| Compound | Space group | Case | observed | Theory | Result |
|---|---|---|---|---|---|
| tetragonal Ti₂NbO₆ | P4₂/mnm | - | - | r²SCAN+rVV10, from the Fermi surface | mean plasma energy ħω_p 2.63 eV |
| B2 YIn | Pm3̄m | - | - | linear response in r²SCAN | electron-phonon mass enhancement parameter λ at the r2SCAN level, after any spin-orbit coupling correction 0.26 |
| tetragonal MgGeAs₂ | I4̄2d | temperature: 300 | - | Boltzmann equation in PET-MAD, on a structure that the potential relaxed and DFT didn't | relative weight of the Wigner coherence term in κ_lat at 300 K (BTE with an ML interatomic potential) 1.00 %; four-phonon scattering fraction for heat-carrying phonons at 300 K (BTE, MLIP) 9.0 %; phonon MFP at 50% of cumulative κL at 300 K from the Boltzmann transport equation with an MLIP 181.2 nm; lattice thermal conductivity κa at 300 K (Boltzmann transport, ML potential) 16.34 W/(m K); lattice thermal conductivity along the b axis at 300 K from the Boltzmann transport equation with a machine-learning potential 16.34 W/(m K); c-axis phonon thermal conductivity κph at T = 300 K (Boltzmann transport equation, MLFF) 17.07 W/(m K) |
| cubic V₃Re | Fm3̄m | - | - | r²SCAN, from the Fermi surface | mean plasma energy ħω_p 7.11 eV |
| Fe2Co3Si | P-3m1 | (10-10) surface | - | r2SCAN | work function 4.65 eV |
| orthorhombic InBr₂ | Pnna | - | - | HSE06+D3 | average volume per atom 35.6 Å^3/atom |
| tetragonal NiSi₃P₄ | I4̄2m | - | thermal conductivity 10 W/(m K) (polycrystal, 300 K, PPMS thermal transport option) | r2SCAN | κL along a at 300 K (BTE, r2SCAN) 48.62 W/(m K); κ_lat,b (300 K, BTE, r2SCAN) 48.62 W/(m K); κL along c at 300 K (r2SCAN-BTE) 41.94 W/(m K); phonon mean-free-path at a normalised accumulated thermal conductivity of 0.5 at 300 K (Peierls–Boltzmann equation, r²SCAN) 228.2 nm; isotope-pure κph at T = 300 K, averaged over directions (BTE, r2SCAN) 48.30 W/(m K); four-phonon contribution to the total scattering rate of heat-carrying phonons at 300 K (BTE, r2SCAN) 4.5 % |
| Ba3V2O8 | R-3m | - | static permittivity 13 (ceramic, at microwave frequency) | r²SCANh | static relative permittivity 18.6 |